Simulation summary

## C2H3AuClN (P21/m), at 1.5 GPa
r²SCAN+D3(BJ)+SOC results
theoretical band gap: 3.2 eV

## MnFePdNi5 (Amm2, #38)
HSE06 results
theoretical band gap: 0.0 eV

## CsTaF3 (P63/mmc)
r2SCAN results
theoretical band gap: 0.0 eV

## Pt7Ni (Fm-3m, #225), ferromagnetically ordered
r2SCAN results
theoretical band gap: 0.0 eV

## COS (R3m, #160), under 0.5 GPa pressure
HSEsol results
theoretical band gap: 6.0 eV

## beta-HgS, (001) plane strained biaxially by +1.5%
HSE06 results
theoretical band gap: 0.3 eV
observed: HgS (F-43m): optical gap = 0.54 eV (film, absorption edge from transmission and reflection)

## Mg3Y2CuAu (C2), Amm2 order
HSE06 results
theoretical band gap: 0.0 eV

## C4H6N4O4 (R-3, #148)
LDA results
theoretical band gap: 2.9 eV

## SrCaCuN (Cmcm, #63)
optB88-vdW results
theoretical band gap: 0.0 eV

## Ti3Pt2NiSi3 (P3m1, #156), -2% strain applied along the [11-20] axis
HSE06 results
theoretical band gap: 1.2 eV

## V4MoSi3C8 (P3m1)
HSE06 results
theoretical band gap: 0.0 eV

## PbSn4S2Te3 (I4/mmm, #139)
PBEsol results
theoretical band gap: 0.0 eV

## Lu6MoO12 (R-3), on the lattice of Sc6MoO12
PBEsol results
theoretical band gap: 1.6 eV

## ordered CrS1.5Se0.5 (P3m1, #156), (0001) plane strained biaxially by +0.5%
HSE06+D3(BJ) results
theoretical band gap: 0.6 eV

## CuCdHgGaTe4 (I-4, #82)
r2SCAN results
theoretical band gap: 0.4 eV

## Pt2PbSi2 (P63/mmc, #194)
r2SCAN results
theoretical band gap: 0.0 eV

## CdGeP2 (Cm)
HSE06 results
theoretical band gap: 0.0 eV
observed: CdGeP2 (chalcopyrite, I-42d): band gap = 1.8 eV (298 K)

## Fe6PtPd (Fm-3m, #225), +0.5% strain applied along the [001] axis
PBEsol+SOC results
theoretical band gap: 0.0 eV

## Rh2CoPb (I4/mmm, #139), sheared by +1.5% between the [001] and [100] axes
r2SCAN results
remark: doubtful: it relaxed to a cell whose proportions differ from the given one's by over 8%
theoretical band gap: 0.0 eV

## PbO (Amm2, #38)
evGW@r²SCAN results
theoretical band gap: 2.2 eV
observed: PbO (tetragonal, P4/nmm): band gap = 1.9 eV (indirect)

## Ca2AgCuS2F2 (P-4m2, #115)
PBEsol results
theoretical band gap: 1.3 eV

## ordered Cs0.5K0.5TlPb (P4mm, #99)
HSE06 results
theoretical band gap: 0.0 eV

## BaC2 (C2/m)
HSE06 results
theoretical band gap: 3.4 eV

## NbPbAs (P4/nmm, #129)
LDA results
theoretical band gap: 0.0 eV